Calculated properties

According to r2SCAN+D3(BJ), KRbAgRhF6 (space group F-43m) has a volume per atom of 15.9 Å3/atom. At the r²SCAN level, PdPt3Ag2Ga2 (space group I4mm) shows a volume per atom of 15.3 Å3/atom. At the PBEsol level, In2Al2NP3 (space group Amm2) shows a volume per atom of 19.8 Å3/atom. According to HSE06, Ta2Nb7 (space group C2/m) (-2% biaxial strain in the (100) plane) has a volume per atom of 17.7 Å3/atom. At the HSE06 level, Li3Lu2ScPt3Ge3 (space group Imm2) shows a volume per atom of 16.1 Å3/atom. According to r2SCAN+SOC, Ti2C (space group P-3m1) has a volume per atom of 13.3 Å3/atom. According to HSE06, Y6NbO12 (space group R-3) has a volume per atom of 13.4 Å3/atom. At the PET-MAD-S 1.6 (machine-learned potential) level, InAl2N3 (space group I-4m2) (under uniaxial strain of -3% in the [110] direction) shows a volume per atom of 11.9 Å3/atom. At the r²SCAN level, Cd4Zn2Se2Te3S (space group P1) shows a volume per atom of 28.9 Å3/atom. At the PET-MAD-S 1.6 (machine-learned potential) level, In2Ga3As2Sb3 (space group Imm2) shows a volume per atom of 28.7 Å3/atom. At the PBEsol level, Ag3PS4 (space group P-43m) shows a volume per atom of 20.9 Å3/atom. Measurements on Ag3PS4 (Pmn21) find a volume of 21.32 Å³/atom (diffraction). According to LDA, Ti2N2O (space group Cmc21) has a volume per atom of 15.9 Å3/atom. According to MACE-MPA-0 (machine-learned potential), Hg2PCl2 (space group C2/m) has a volume per atom of 25.7 Å3/atom. According to r²SCAN, ReAlSn (space group P4/nmm) has a volume per atom of 16.7 Å3/atom. According to HSE06, LaNiRuGe2 (space group I-4m2) has a volume per atom of 17.9 Å3/atom. At the WC level, KRbSiF2Cl4 (space group Cm) shows a volume per atom of 23.4 Å3/atom. According to HSEsol, SrYAu2Zn2 (space group C2/m) has a volume per atom of 22.6 Å3/atom. At the PBEsol level, V3C2N (space group Immm) (+0.5% isotropic strain within the (001) plane) shows a volume per atom of 8.7 Å3/atom. At the PBEsol level, BaIrRh (space group Imma) shows a volume per atom of 19.6 Å3/atom. According to LDA, MgHgZnCdTe4 (space group Cm) has a volume per atom of 30.9 Å3/atom. According to r2SCAN0, Na2BaS2 (space group I4/mmm) has a volume per atom of 24.5 Å3/atom. At the r²SCAN level, rhombohedral LaFeO3 (+1.2% isotropic strain within the (0001) plane) shows a volume per atom of 12.4 Å3/atom. Experimentally, unstrained LaFeO3 (Pnma) has a volume of 12.14 Å³/atom (275 K, diffraction). At the AM05 level, WC-type NbN (space group P-6m2) (under uniaxial strain of -1% in the [11-20] direction) shows a volume per atom of 10.6 Å3/atom. In the lab, unstrained NbN (P-6m2) shows a volume of 10.44 Å³/atom (diffraction). According to r2SCAN+rVV10+SOC, Cs2HgClBr3 (space group Immm) (+1% biaxial strain in the (100) plane) has a volume per atom of 37.8 Å3/atom. According to r2SCAN+SOC, TaPd2 (space group Immm) (under uniaxial strain of -2.25% in the [001] direction) has a volume per atom of 15.4 Å3/atom. Experimentally, unstrained TaPd2 (Immm) has a volume of 15.36 Å³/atom (diffraction). At the HSEsol level, Mn2AlB2 MAB phase (+1% isotropic strain within the (001) plane) shows a volume per atom of 8.8 Å3/atom. Measurements on unstrained Mn2AlB2 (Cmmm) find a volume of 9.35 Å³/atom (diffraction). According to r²SCAN, V6IrAl (space group Pm-3) has a volume per atom of 13.5 Å3/atom. At the Stillinger-Weber (force field) level, ZnCd5S4Te2 (space group P1) shows a volume per atom of 26.7 Å3/atom. According to PBEsol, SrCaSb4 (space group P-1) (+1% biaxial strain in the (001) plane) has a volume per atom of 29.2 Å3/atom. According to PBEsol, full-Heusler TiFe2Ge has a volume per atom of 11.6 Å3/atom. At the HSE06 level, Zr2VB4 (space group Immm) (-1.2% isotropic strain within the (001) plane) shows a volume per atom of 10.8 Å3/atom. At the Stillinger-Weber (force field) level, Hg2ZnSSe2 (space group Imm2) shows a volume per atom of 25.2 Å3/atom.